Computed values

Within r²SCAN, a N-for-S substitution (N_S) in a sheet of hafnium disulfide (1 in 24) (remark: doubtful) is found to have a work function Φ of 6.95 eV.
A Sc-for-Mg substitution (Sc_Mg) in chalcopyrite magnesium silicon phosphide (1 in 16) was studied in DD-r2SCANH (remark: doubtful: the k-mesh, or the interpolation on it, may be too coarse), where its calculated widest gap in the density of states around EF equals 1.723 eV and its highest spin magnetic moment among all atomic sites equals 0.036 μB. Experimentally, undoped MgSiP2 (chalcopyrite, I-42d) has a band gap of 2.34 eV (UV-vis-NIR transmittance).
Within LDA, TiMo2TaS8 (P-6m2, no. 187) is found to have a DOS within ~0.4 eV of EF of 0.297 states/eV per atom.
Within r²SCAN, Ti2C (Fd-3m) is found to have a DOS within ~0.4 eV of EF of 0.489 states/eV per atom.
Within r²SCAN, a Ga-for-Sn substitution (Ga_Sn) in Sn2Ge5Si5 (P-4m2, no. 115) (1 in 4) is found to have a ΔE_sub of -0.14 eV.
Within r²SCAN, the (001) facet of MgGaAs (C2, no. 5) (7.5 Å film) is found to have an average nearest-neighbor distance of 2.566 Å, a slab thickness between the outermost nuclei of 4.520 Å and a shortest interatomic distance of 2.557 Å.
Within r²SCAN, the (110) facet of BaSrMgIn (F-43m, no. 216) (8.8 Å film) is found to have a work function Φ of 2.87 eV.
Within r2SCAN+SOC, the (100) facet of Hf2CN (P4/nmm, no. 129) (6.4 Å film) (remark: doubtful: it includes the strain energy of another functional's geometry) is found to have a surface energy σ of 3.50 J/m².
Within r²SCAN, the (110) facet of TiNb2Mo3 (P4/mmm, no. 123) (4.5 Å film) is found to have an average nearest-neighbor distance of 2.604 Å, a slab thickness between the outermost nuclei of 2.138 Å and a shortest interatomic distance of 2.585 Å.
Within GGA-PBEsol, a neutral In-site vacancy (V_In) (next to 3 S and 3 Te) in In2GeSTe2 (P3m1, no. 156) (24-atom cell, from the pure elements) is found to have an energy of formation of 0.20 eV.
Within HSE, alpha-germanium nitride (remark: doubtful: it includes the strain energy of another functional's geometry) is found to have an E_f of -0.16 eV atom⁻¹. Experiment gives Ge3N4 (phase not stated) a formation enthalpy of -15.7 kcal/mol (298 K).
Ba3Ca4 (I4/mmm, no. 139) was studied in BEEF-vdW, where its DOS within ~0.2 eV of EF equals 1.392 states/eV per atom.
Within GGA-PBEsol, a film, in (101) orientation, of Hf3Si2 (about 8 Å thick, with Ti for the outermost Hf) is found to have a work function Φ of 3.95 eV.
Within r2SCAN+SOC, Sr6Au9Ag3Al11Cd (P2, no. 3) is found to have a DOS within ~0.4 eV of EF of 0.449 states/eV per atom.
Within vdW-DF-C09, the (010) facet of W4Mo4Cr (Fmmm, no. 69) (4.7 Å film) is found to have a work function Φ of 3.90 eV.
Within HISS, a Pt-for-Rh substitution (Pt_Rh) in SrRhZnIn (R3m, no. 160) (1 in 8) is found to have a DOS within ~0.4 eV of EF of 0.435 states/eV per atom.